First-principles data

With r2SCAN, we obtain for a (0001) slab of t-Te (9.9 Å film) (remark: doubtful: it includes the strain energy of another functional's geometry) a surface energy γ of 0.37 J m⁻².
With PBE+D3, we obtain for a (11-20) slab of CuPt-ordered In$_{0.5}$Al$_{0.5}$P (8.1 Å film) (remark: doubtful: it includes the strain energy of another functional's geometry) a surface energy γ of 0.86 J m⁻².
With PBEsol, we obtain for a neutral vacant zinc site (site 1 of 3) in Zn$_3$TeO$_6$ (space group R3) (40-atom cell) a calculated largest energy gap near the Fermi level of 1.177 eV and a calculated energy separation between the highest filled and lowest empty states of 0.000 eV.
Calculations on a neutral In-on-Sb antisite (next to 3 Ga and 1 In) in GaInAsSb (space group P3m1) (36-atom cell, from the pure elements) with MACE-MPA-0 (machine-learned potential) yield a formation energy of 0.91 eV.
With r²SCAN+rVV10, we obtain for TiPdSi$_2$ (space group P2$_1$/m) a density of states N(E) averaged over approximately E$_F$ ± 0.2 eV of 0.292 states/eV per atom.
Measurements on undoped Si3N4 (amorphous) find a band gap of 5.0 eV (stoichiometric). Calculations on a neutral vacant nitrogen site in willemite-II Si$_3$N$_4$ (28-atom cell) with HSE06 yield a calculated largest energy gap near the Fermi level of 2.349 eV, a calculated energy separation between the highest filled and lowest empty states of 0.000 eV, a net magnetic moment of the simulation cell (spin only) of 1 μ_B and a highest spin magnetic moment among all atomic sites of 0.098 μ_B.
Calculations on SnSi$_6$C$_7$ (space group R3m) with PET-OMAD-S (machine-learned potential) yield an elastic constant C$_{44}$ of 125.5 GPa.
In experiments on MgZn2O3 (alloy, P63mc), the band gap is 3.99 eV (film, optical transmission). With PBE, we obtain for Sb substituting for Mg in MgZn2O3 (space group P21) (1 in 4) a calculated largest energy gap near the Fermi level of 1.404 eV and a calculated energy separation between the highest filled and lowest empty states of 0.000 eV.